Computed values

We ran DFT-HSE06 on Cs1 F2 Tl1 (C2/c) and found that its calculated VBM–CBM gap is 4.62 eV.
When B2 La1 Rh3 (P6/mmm) is calculated with DFT-PBE, the calculated VBM–CBM gap is 0.00 eV. In experiments on B2 La1 Rh3 (P6/mmm), the band gap is 0 eV (a metal, no gap).
We ran r2SCAN+rVV10 on arsenic trioxide (C2) and found that its magnetization M is 0.00 μB per atom.
We ran DFT-r2SCAN on half-Heusler TaIrSn and found that its magnetization M is 0.00 μB per atom.
We ran DFT-PBEsol on CsCrFeP2 (I-4m2) and found that its ρ is 4.89 g/cc and its DOS at E_F is 0.66 per eV per atom.
When B1 Ba3 O3 P1 (P63/mmc) is calculated with r2SCAN+rVV10, the incompressibility is 51 GPa.
We ran DFT-r2SCAN on B6 Ta2 Zr1 (P63/mmc) and found that its E_form is -0.81 eV atom⁻¹.
When PtBrCl (Pmn21) is calculated with r2SCAN+rVV10, the calculated VBM–CBM gap is 1.05 eV.
When scheelite strontium tungstate is calculated with r2SCANh, the E_form is -2.87 eV atom⁻¹. Measurements on it find a formation enthalpy of -393 kcal/mol (298 K).
When Cu2 Fe1 Mn1 S4 (Pmn21) is calculated with DFT-r2SCAN, the site magnetic moment (max.) is 3.94 μ_B, the saturation magnetic polarisation J_s is 0.00 T, the modulus of the electron spin polarization P(E_F) is 0.0 % and the lowest energy among non-FM spin configurations, referenced to FM is -163.7 meV per magnetic atom.
When Ba2 Co1 O6 Ru1 (C2/m) (pH: 7) is calculated with a Pourbaix diagram (r2SCAN, with tabulated energies of ions and oxides), the fraction of atoms, not counting oxygen and hydrogen, that pass into solution or the gas phase at pH 7 and a potential of 1.23 V is 50 % and the Pilling–Bedworth ratio for the O-containing solids formed at pH 7 and 1.23 V is 0.5.
We ran DFT-r2SCAN on B3 Na2 Si1 (R-3m) and found that its volume is 14.7 Å³ per atom.
We ran DFT-r2SCAN on BaCaRhH5 (P4/nmm) and found that its volume is 13.9 Å³ per atom.
We ran DFT-r2SCAN on Li14 N5 (R-3m) and found that its volume is 8.6 Å³ per atom.
We ran DFT-r2SCAN on B1 Cr2 Re1 (Cmcm) and found that its E_form is -0.19 eV atom⁻¹.
When Ge3 O8 Rh1 (Cmmm) is calculated with DFT-r2SCAN, the magnetization M is 0.00 μB per atom.
When Cl1 Os1 Th1 (P4/nmm) is calculated with r2SCAN+rVV10, the volume is 23.0 Å³ per atom.
When As7 K3 (P1) is calculated with DD-RSH-CAM with spin-orbit coupling, the calculated difference between the lowest direct and fundamental band gaps (E_dir − E_g) in DD-RSH-CAM is 0.12 eV.
We ran r2SCAN+U on Cd2 Co1 O4 (Fd-3m) and found that its ρ is 6.52 g/cc and its signed distance to the hull of all other phases (positive above) is 149 meV/atom.
When Be4 F1 Mn1 N4 (I-4) (transition: Curie) is calculated with r2SCAN linear response, mean field, the T_C^MFA (linear response) is 79 K.
We ran DFT-r2SCAN on Au1 Ho1 (Cmcm) and found that its E_form is -0.99 eV atom⁻¹.
We ran DFT-PBE on tetragonal YNbO4 (I41/a) and found that its magnetization M is 0.00 μB per atom.
When Heusler MgNi2In is calculated with DFT-r2SCAN, the ρ is 7.44 g/cc, the signed distance to the hull of all other phases (positive above) is 15 meV/atom, the cohesive energy per atom is 3.54 eV atom⁻¹ and the DOS at E_F is 0.57 per eV per atom.
When Ga1 Mn1 O6 Sc2 (R3m) is calculated with DFT-r2SCAN, the calculated VBM–CBM gap is 0.86 eV.